Simulation summary

cubic Co1 Tc1 Ti2 (space group No. 225) | r2SCAN meta-GGA | maximum local magnetic moment: 1.00 Bohr magnetons | μ_0M: 0.00 T | modulus of the electron spin polarization P(E_F): 0.00 % | energy advantage of parallel spin alignment over the best alternative arrangement: -27 meV per magnetic atom
hexagonal Fe1 Sc6 Te2 (space group No. 189) | r2SCAN meta-GGA | maximum local magnetic moment: 2.39 Bohr magnetons | μ_0M: 0.13 T | modulus of the electron spin polarization P(E_F): 3 % | energy advantage of parallel spin alignment over the best alternative arrangement: 15 meV per magnetic atom
marcasite-type MnSb2 | r2SCAN meta-GGA | maximum local magnetic moment: 3.55 Bohr magnetons | μ_0M: 0.00 T | modulus of the electron spin polarization P(E_F): 0.00 % | energy advantage of parallel spin alignment over the best alternative arrangement: -8 meV per magnetic atom [measured: ordered moment 2.7 μB (for Mn, 4 K, powder neutron diffraction)]
tetragonal Ga1 Ni2 S3 (space group No. 119) | r2SCAN meta-GGA | maximum local magnetic moment: 0.70 Bohr magnetons | μ_0M: 0.00 T | modulus of the electron spin polarization P(E_F): 0.00 % | energy advantage of parallel spin alignment over the best alternative arrangement: -20 meV per magnetic atom
rhombohedral Li5 O8 Ti3 (space group No. 166) | r2SCAN meta-GGA (remark: the magnetic order is undecided) | maximum local magnetic moment: 0.22 Bohr magnetons | μ_0M: 0.00 T | modulus of the electron spin polarization P(E_F): 0.00 % | energy advantage of parallel spin alignment over the best alternative arrangement: -2 meV per magnetic atom
tetragonal Ga3 Ni12 W1 (space group No. 123) | r2SCAN meta-GGA (remark: the magnetic order is undecided) | maximum local magnetic moment: 0.44 Bohr magnetons | μ_0M: 0.08 T | modulus of the electron spin polarization P(E_F): 55 % | energy advantage of parallel spin alignment over the best alternative arrangement: 0.0 meV per magnetic atom
hexagonal B2 Gd1 Rh3 (space group No. 191) | r2SCAN+rVV10 | maximum local magnetic moment: 7.18 Bohr magnetons | μ_0M: 1.08 T | modulus of the electron spin polarization P(E_F): 7 % | energy advantage of parallel spin alignment over the best alternative arrangement: 8 meV per magnetic atom [measured: saturation moment per atom 1.283 μB]
monoclinic Au1 Ba3 F32 La8 (space group No. 8) | GGA-PBEsol (remark: the magnetic order is undecided) | maximum local magnetic moment: 0.55 Bohr magnetons | μ_0M: 0.02 T | energy advantage of parallel spin alignment over the best alternative arrangement: 0.0 meV per magnetic atom